Computed values

AgZn2InSe4 (P1), neutral Zn vacancy (site 1 of 2), 32-atom cell by DFT-PBE -> mean outward shift of the defect site's first shell of neighbours -0.103 Å, largest shift of a host atom 0.376 Å
Hf3TaW2N6 (P-6) by SevenNet-0 (machine-learned potential) -> energy of formation -0.93 eV/atom
rock-salt RbH(110) surface, 8.4 Å film by PBE+D4 -> surface energy 0.33 J/m2
ordered W₀.₅Mo₀.₅Si₂ (C2/m), neutral molybdenum vacancy defect, 36-atom cell, from the pure elements by DFT-PBEsol -> defect formation energy 3.87 eV
rhombohedral WS₂, atomically thin sheet, 4 layers by HSE03 -> calculated band gap 1.40 eV; vs expt.: WS2 (R3m): optical gap = 2.02 eV (film, 1 layer, photoluminescence band centre)
ordered Sn₀.₃₇₅Si₀.₆₂₅ (P4̄3m) by WC -> Vickers hardness (empirical estimate) 6.238 GPa, longitudinal speed of sound in a polycrystal 5.484 km/s, transverse speed of sound in a polycrystal 3.189 km/s, elastic Debye temperature 358.5 K
ordered Sn₀.₂Ge₀.₈S₀.₂Te₀.₈(112̄0) surface (R3m), 4.2 Å film by DFT-PBE -> surface energy 0.16 J/m2
ordered Zr₀.₅Ti₀.₅O₂ (Pmn2₁) by optB88-vdW (remark: doubtful: it includes the strain energy of another functional's geometry) -> energy of formation -3.39 eV/atom; vs expt.: ZrTiO4 (alloy, Pbcn): formation enthalpy = -2024 kJ/mol (298.15 K, oxide-melt solution calorimetry)